Computed values

crystal; symmetry; system; experiment; functional; remark; result
CdSi; Cmcm; -; -; r2SCAN; -; V/N 22.4 Å3/atom
Al2Be2Si2P5N; P1, No. 1; -; -; PBEsol; doubtful; static dielectric constant 12.9
HgCs2GeS4; C2, No. 5; -; -; PBEsol; -; "Voigt–Reuss–Hill shear modulus 7.75 GPa; Hill Young's modulus EH 21.09 GPa; Poisson's ratio (Voigt–Reuss–Hill average) 0.361; polycrystalline longitudinal elastic wave velocity vl 2.772 km s⁻¹; polycrystalline shear wave velocity 1.294 km s⁻¹"
W5TiSi4; P4/mmm, No. 123; -; -; r²SCAN+D3(BJ)-ATM; -; ΔEf 0.07 eV per atom
Hg4CdMg2S7; R3m, No. 160; +1% isotropic strain within the (0001) plane; -; AM05; -; V/N 25.3 Å3/atom
Cd2RuTi3; P4/mmm, No. 123; -; -; LDA; -; "density of states within about 0.2 eV of the Fermi energy 0.978 states/eV per atom; max. atomic spin moment ms 0.000 Bohr magnetons"
AlGa2BN4; P-42m, No. 111; -; -; DD-r²SCANH; -; calculated direct gap Eg,dir 4.750 eV
CaF2; Fm-3m, No. 225; -; volume = 13.59 Å³/atom (diffraction); LDA; -; V/N 12.5 Å3/atom